DFT results

When RbBrF2 [R-3m] (-2.25% biaxial strain in the (0001) plane, other dimensions held) is calculated with vdW-DF-cx, the calculated band gap is 2.6 eV. When rhombohedral ZnCd$_5$O$_6$ [R32] is calculated with DFT-HSE06, the calculated band gap is 1.2 eV. As measured, ZnCd5O6 (alloy, Fm-3m) has a band gap of 1.09 eV (film, ARPES). We ran SG4 on Sc2ZnAl [P4/mmm] (+2% biaxial strain in the (110) plane) and found that its calculated band gap is 0.0 eV. When orthorhombic BeZnSeTe [Pmm2] (+0.5% [001] uniaxial strain) is calculated with DFT-PBEsol, the calculated band gap is 1.4 eV. We ran DFT-HSE06 on rhombohedral LiNa$_2$BiBr$_6$ [R3] and found that its calculated band gap is 4.3 eV. When monoclinic Cs$_3$RbCu$_2$P$_2$ [Pm] ((100) in-plane biaxial strain of -2.4%) is calculated with DFT-HSE06, the calculated band gap is 1.6 eV. We ran HISS+SOC on trigonal Al$_6$PAs$_2$Sb$_3$ [P3m1] and found that its calculated band gap is 1.2 eV. When tetragonal InGaS$_2$ [I4/mcm] is calculated with DFT-HSE06, the calculated band gap is 0.0 eV. When Ga4Al2AsSb5 [P3m1] is calculated with vdW-DF-cx, the calculated band gap is 0.0 eV. When Na2K3Br5 [C2/m] (on the lattice of Na2Tl3Br5) is calculated with DFT-PBEsol, the calculated band gap is 4.1 eV. We ran DD-r2SCANH on Ba3PtO4 [I4/mmm] (+0.5% biaxial strain in the (001) plane) and found that its calculated band gap is 3.7 eV. When triclinic Cs$_2$Ga$_2$BrCl$_5$ [P1] ((001) in-plane biaxial strain of +2%) is calculated with HSE12s, the calculated band gap is 4.8 eV. We ran PBE0 on trigonal HfSi$_2$S$_6$ [P-31m] and found that its calculated band gap is 2.6 eV. When rhombohedral InAlPSb [R3m] (fixed InGaPSb cell) is calculated with DFT (LDA), the calculated band gap is 0.0 eV. When Ag3In2GaTe6 [C2] is calculated with DFT (LDA), the calculated band gap is 0.0 eV. When tetragonal Lu$_4$Cu$_4$O$_4$SSe$_3$ [P4mm] (fixed La$_4$Cu$_4$O$_4$SSe$_3$ cell) is calculated with DFT-HSE06, the calculated band gap is 1.7 eV. When trigonal K$_2$CuIrH$_6$ [P-3m1] ((0001) in-plane biaxial strain of +0.5%) is calculated with DFT-HSE06, the calculated band gap is 3.2 eV. We ran DFT-HSE06 on rhombohedral La$_2$ZnHfO$_6$ [R-3] (fixed La$_2$ZnPtO$_6$ cell) and found that its calculated band gap is 5.9 eV. We ran RS-DDH on tetragonal Al$_5$P$_4$As [I-4] (under 1.5 GPa) and found that its calculated band gap is 2.2 eV. When tetragonal B$_2$NP [P-4m2] ((001) in-plane biaxial strain of -2%) is calculated with B3LYP, the calculated band gap is 2.2 eV. When tetragonal CaRh$_2$GaSi [I4mm] (under 15 GPa) is calculated with DFT (LDA), the calculated band gap is 0.0 eV. We ran PBEsol+D3 on orthorhombic AgBSSe [I2$_1$2$_1$2$_1$] and found that its calculated band gap is 1.6 eV. We ran DFT (LDA) on hexagonal NaBeAs [P-6m2] and found that its calculated band gap is 0.4 eV. We ran revTPSS on cubic VIr$_3$ [Pm-3m] and found that its calculated band gap is 0.0 eV.